DFT results

A neutral missing Zn atom (VZn) (4-fold site) in trigonal Zn2CaAsSb (P3m1) (calculated in a cell of 30 atoms) was studied in DFT (PBEsol), where its DOS near EF (about ±0.4 eV) equals 0.171 states/eV per atom.

Within SevenNet-l3i5 (machine-learned potential), orthorhombic MoTiP2 (Imm2) is found to have a ΔHf of -0.97 eV per atom.

rhombohedral ordered PbS0.75Se0.25(11-20) (R-3m) (8.6 Å thick) was studied in DFT (PBE), where its theoretical band gap equals 1.34 eV.

Within PET-OMat-S (machine-learned potential), B3 aluminium phosphide is found to have a V/N of 20.9 Å³/atom.

A neutral missing Zn atom (VZn) in smithsonite (zinc carbonate) (R-3c) (calculated in a cell of 40 atoms) was studied in DFT (LDA) (remark: doubtful: the moment doesn't fit the electron count, so bands are partly filled on this k-mesh), where its net spin magnetisation per cell equals 1.488 μB and its max. atomic spin moment ms equals 0.079 μB.

A neutral La-on-Ba antisite defect (LaBa) in monoclinic TaLaBa2O6 (Pm) (calculated in a cell of 30 atoms) was studied in DFT (r2SCAN), where its average outward relaxation of the first-neighbor shell around the defect equals -0.155 angstrom and its maximum displacement of a host atom from its unrelaxed position equals 0.730 angstrom.

Within DFT (PBE), tetragonal AuPt(110) (P4/mmm) (10.1 Å thick) (remark: doubtful: the k-mesh, or the interpolation on it, may be too coarse) is found to have a DOS near EF (about ±0.2 eV) of 0.892 states/eV per atom.

Within DFT (PBE), the (111) surface of fluorite-type CoSi2 (Fm-3m) (6.1 Å film) is found to have a DOS near EF (about ±0.2 eV) of 0.553 states/eV per atom.

Bi incorporated on the Cd sublattice (BiCd) (next to 1 Se and 3 Te) in rhombohedral ordered CdSe0.5Te0.5 (R3m) (substitution level 1/14) was studied in DFT (PBEsol) (remark: doubtful), where its net spin magnetisation per cell equals 0.499 μB and its max. atomic spin moment ms equals 0.090 μB.

The (101) face of tetragonal Bi2O2Te (bismuth oxytelluride) (I4/mmm) (7.6 Å thick) was studied in DFT (PBEsol), where its average nearest-neighbour interatomic distance equals 2.352 angstrom, its distance between the top and bottom atomic planes of the slab equals 5.854 angstrom and its smallest interatomic separation equals 2.156 angstrom.

Within DFT (r2SCAN), tetragonal RuCo (P4/mmm) (remark: doubtful) is found to have a max. atomic spin moment ms of 1.308 μB.

A neutral missing Fe atom (Va_{Fe}) in rhombohedral VFeLuO4 (R3m) (calculated in a cell of 28 atoms) was studied in DFT (PBE), where its DOS near EF (about ±0.4 eV) equals 0.632 states/eV per atom, its spin polarisation in the vicinity of the Fermi level equals 2.65 %, its net spin magnetisation per cell equals 18.64 μB and its max. atomic spin moment ms equals 3.648 μB.

trigonal IrRu2(0001) (P-3m1) (13.2 Å thick) was studied in DFT (PBEsol), where its specific surface energy equals 3.22 J/m2.

Within PET-OMat-S (machine-learned potential), TiWAgCu2 (I4mm) is found to have a min. optical phonon freq. at Γ (imag. as negative) of 84.61 cm⁻¹.

Within DFT (LDA), a sheet of PbAs2Se2Te2 (R-3m) (1 layer) is found to have an E_vac − E_CBM of 4.77 eV.

The (10-11) face of rhombohedral KSbO3 (potassium metaantimonate) (R-3) (13.6 Å thick) was studied in DFT (PBEsol), where its E_vac − E_CBM equals 2.31 eV.

Within LAK, Co substituting for Ir in Ru5Ir (R32) (1 in 4) (remark: doubtful: it includes the strain energy of another functional's geometry) is found to have a substitution energy E_sub of 1.28 eV.

Within PET-MAD-S 1.6 (machine-learned potential), a neutral missing Sr atom (VSr) in monoclinic ordered SrIn0.5Al3.5 (C2) (30-atom cell, μi = μi(pure element)) is found to have a formation enthalpy of 2.92 eV.

The (001) surface of TiRuSi (Pnma) (7.2 Å film) was studied in DFT (r2SCAN) (remark: doubtful: it includes the strain energy of another functional's geometry), where its specific surface energy equals 2.62 J/m2.

Within HSE06@PBE, an isolated sheet of orthorhombic ordered W0.5Mo0.5O3 (Pmn21) (2-layer-thick film) is found to have a theoretical band gap of 2.76 eV.

Al substituting for Zn in ScZnInO4 (R3m) (1 in 4) was studied in hybrid DFT (HSE06), where its theoretical widest DOS gap near the Fermi level EF equals 3.330 eV and its theoretical E_gap (HOMO-LUMO) equals 0.000 eV.

In experiments on LaSO (Cmce), the volume is 19.43 Å³/atom (diffraction). LaSO (Cmce) was studied in DFT (r2SCAN), where its V/N equals 19.5 Å³/atom.

Within AM05, a neutral Ge-on-W antisite defect (GeW) in orthorhombic TiWSiGe (Pmm2) (calculated in a cell of 32 atoms) is found to have a DOS near EF (about ±0.4 eV) of 0.477 states/eV per atom.

hexagonal CdAg3(0001) (P63/mmc) (7.2 Å thick) was studied in DFT (PBEsol), where its vacuum work function equals 4.56 eV.

A neutral Ti vacancy (8-fold site) in Ti5Ge3 (P63/mcm) (32-atom cell, Ge-rich) was studied in MACE-MPA-0 (machine-learned potential), where its formation enthalpy equals 1.25 eV.

Within PW91, As substituting for Te (6-fold site) in a sheet of Sc2Te3 (8.33% As) (remark: doubtful: the moment doesn't fit the electron count, so bands are partly filled on this k-mesh) is found to have a net spin magnetisation per cell of 0.546 μB and a max. atomic spin moment ms of 0.054 μB.

In the lab, Sb2S3 (Pnma) shows a smallest direct gap of 1.72 eV (single crystal, optical absorption). trigonal Sb2S3 (antimony sulfide) (P-3m1) was studied in HSE06@PBE, where its theoretical smallest valence-to-conduction band gap at the same k-point equals 0.732 eV.

Within DFT (PBEsol), tetragonal RuCePO(100) (P4/nmm) (6.0 Å thick) is found to have a vacuum work function of 3.75 eV.

B incorporated on the Si sublattice (BSi) (site 2 of 3) in rhombohedral W2Si3C5 (R3m) (substitution level 1/12) was studied in PET-OMat-S (machine-learned potential), where its substitution energy E_sub equals 1.53 eV.

Within DFT (LDA), trigonal AlGaInAs3(11-20) (P3m1) (6.2 Å thick) is found to have a theoretical band gap of 0.32 eV.

Within DFT (LDA), a neutral missing Cu atom (VCu) in orthorhombic Al2CuMg (Cmcm) (32-atom cell, μi = μi(pure element)) (remark: doubtful: it includes the strain energy of another functional's geometry) is found to have a formation enthalpy of 1.30 eV.

Experiment gives Ag (Fm-3m) a volume of 17.05 Å³/atom (293 K, diffraction). Within DFT (r2SCAN), bcc elemental silver is found to have a V/N of 17.4 Å³/atom.